DFT results

Formula, Space group, System, Method, Remark, Highest Γ-point phonon frequency [1/cm], experiment
GaInPSb, "Pmm2, no. 25", "(001) in-plane biaxial strain of +2%, no out-of-plane cell relaxation", PET-OMAD-S (machine-learned potential), without LO-TO splitting, 280, -
MgAg₂, "Immm, no. 71", uniaxial strain ∥ [001]: -1.5%, r²SCAN, without LO-TO splitting, 224, -
Ba₂PSbO₆, "Fm3̄m, no. 225", -, GGA-PBE, without LO-TO splitting, 657, -
PbFBr, "P4/nmm, no. 129", -, GGA-PBE, without LO-TO splitting, 268, -
MgHg₂Zn₂S₅, "Imm2, no. 44", -, MACE-MPA-0 (machine-learned potential), without LO-TO splitting, 338, -
SrS, "Fm3̄m, no. 225", at the lattice parameters of SrSe, GGA-PBE, without LO-TO splitting, 127, unstrained SrS (Fm-3m): zone-centre TO phonon = 185 cm⁻¹
LiScRu₂O₆, "I4̄2m, no. 121", -, SevenNet-l3i5 (machine-learned potential), without LO-TO splitting, 754, -
W₃MoSe₆Te₂, "Pmm2, no. 25", -, PET-OMat-S+D3(BJ) (machine-learned potential), without LO-TO splitting, 315, -
Zn₃SeTe₂, "Imm2, no. 44", -, Stillinger-Weber (force field), without LO-TO splitting, 311, -
NiSi, "P2₁3, no. 198", at the lattice parameters of IrSi, GGA-PBE, without LO-TO splitting, 310, "NiSi (Pnma): highest zone-centre phonon = 398 cm⁻¹ (film, Raman scattering at room temperature)"
c-BN, -, uniaxial strain ∥ [111]: +3%, LDA, without LO-TO splitting, 1074, "unstrained BN (zinc blende, F-43m): highest zone-centre phonon = 1055 cm⁻¹ (UV Raman)"
In2SbAs, P-4m2, "+3% uniaxial strain along [001], other dimensions held", GGA-PBE, without LO-TO splitting, 187, -
MgZnGe₂O₆, "R3, no. 146", -, SevenNet-l3i5 (machine-learned potential), without LO-TO splitting, 658, -
Al₄SbAs₂P, "P4̄2m, no. 111", -, GGA-PBE, without LO-TO splitting, 383, -
BaCaZr₂O₆, "P4/mmm, no. 123", -, GGA-PBEsol, without LO-TO splitting, 790, -
Y₂RhZn, "P4/mmm, no. 123", +1.5% equibiaxial strain in (001), MACE-MPA-0 (machine-learned potential), without LO-TO splitting, 154, -